La3FeAu [C2/m], (010) surface, 3.8 Å film by DFT-r2SCAN -> nearest-neighbor distance averaged over all atoms 2.537 angstrom, film thickness measured between the outermost atomic centers 2.651 angstrom, shortest interatomic distance 2.138 angstrom
Mo2 S2 Se1 Te1, Br on the Se site in a sheet, on 1 of 6 sublattice sites by DFT-PBEsol (remark: doubtful: the moment doesn't fit the electron count, so bands are partly filled on this k-mesh) -> net spin magnetization integrated over the cell 0.570 μ_B, max. atomic spin moment ms 0.126 μ_B
S1 Sb2 Se2 [R-3m], 2D sheet, N = 2 layers by HSE06+D3 -> calculated Eg^dir 0.738 eV; vs measured: S1 Sb2 Se2 (alloy, Pnma): band gap 1.25 eV (nanostructure, optical absorption)
Fe2Pd8Sb [C2/m], (110) surface, 7.6 Å film by DFT-PBEsol -> surface energy 1.8 J/m²
Ti5Si3 [P63/mcm], Rh substituting for Ti (8-fold site), 1 in 20 by r2SCAN+SOC -> near-Fermi-level density of states (DOS, window half-width ≈ 0.4 eV) 0.674 states/eV per atom
Nb6RuIn intermetallic [Pm-3], Au on the Ru site, on 1 of 4 sublattice sites by DFT (LDA) -> near-Fermi-level density of states (DOS, window half-width ≈ 0.4 eV) 0.931 states/eV per atom
B1 Nb4 Si1 [P4/mcc], W on the Nb site, on 1 of 16 sublattice sites by DFT-r2SCAN (remark: doubtful: the cells may differ in a second way, such as a distortion that only some of them made, so their differences needn't come from the stated change) -> avg. dopant–NN distance (2 neighbors) 2.341 angstrom
S1 Se7 Zn8 [R3m], neutral vacancy on the Zn sublattice (site 8 of 8), 48-atom supercell, elemental reference states by DFT-PBEsol -> defect formation energy 3.4 eV
V8Sn intermetallic [I4/mmm] by MS0 -> near-Fermi-level density of states (DOS, window half-width ≈ 0.4 eV) 1.187 states/eV per atom
Br6 Ge1 Rb1 Sb1 [P312], neutral interstitial Rb, 27-atom supercell, elemental reference states by DFT-PBEsol (remark: doubtful: the cell's symmetry or starting geometry may have kept it from a lower structure) -> defect formation energy -1.0 eV
Bi2 Li2 S1 Se1 [Pm] by SOGGA -> mixing energy relative to LiBiS and LiBiSe in the P21/m structure -0.214 meV per atom
Cu1 H1 Li1 P1 S4 [P1] by DFT-PBEsol -> average volume per atom 17 A^3/atom
alpha-ZrNCl [Pmmn], sheet, 3 layers by TM -> VBM depth below vacuum 6.5 eV
lithium uranium molybdenum oxide Li2UMo2O10 [P-1], neutral vacancy on the O sublattice (site 1 of 5), cell size N_atoms = 30 by MS0 -> calculated largest Eg near the Fermi energy 1.843 eV, calculated E_gap (HOMO-LUMO) 0.962 eV
Bi1 Ga1 O6 Te1 [P312] by DFT-r2SCAN -> calculated Eg^dir 3.003 eV; vs measured: band gap 3.49 eV (298 K, UV-vis diffuse reflectance)
palladium silver telluride Pd2AgTe4 [I41/amd], Se on the Te site, on 1 of 16 sublattice sites by r2SCAN+SOC -> near-Fermi-level density of states (DOS, window half-width ≈ 0.4 eV) 0.549 states/eV per atom
NbTe2, sheet by DFT-PBEsol -> WF 5.1 eV
Cl1 Sb1 Sr4 Te2 [I4/mmm], (100) slab, 13.0 Å thick film by DFT-HSE06 -> nearest-neighbor distance averaged over all atoms 3.207 angstrom, film thickness measured between the outermost atomic centers 10.21 angstrom, shortest interatomic distance 3.092 angstrom
lithium barium arsenide Li2BaAs2 [I4/mmm], Mg on the Li site, on 1 of 18 sublattice sites by DFT-r2SCAN -> calculated E_gap (HOMO-LUMO) 0.000 eV
magnesium lead sulfide MgPb3S4 [C2/m], Sb on the Mg site, on 1 of 6 sublattice sites by DFT-HSE06 -> calculated largest Eg near the Fermi energy 0.346 eV, calculated E_gap (HOMO-LUMO) 0.000 eV
1T'-TaTe2 [C2/m] by HSE03 -> near-Fermi-level density of states (DOS, window half-width ≈ 0.4 eV) 0.323 states/eV per atom
Li3AcBi2 intermetallic [P-3m1], (11-20) slab, 4.8 Å thick film by DFT-HSE06 -> VBM depth below vacuum 3.9 eV
iron antimonide FeSb2 [Pnnm], (001) slab, 6.2 Å thick film by DFT (LDA) (remark: doubtful) -> WF 4.5 eV
Ta2V3Mo intermetallic [R-3m] by DFT-r2SCAN -> calculated Eg 0.0 eV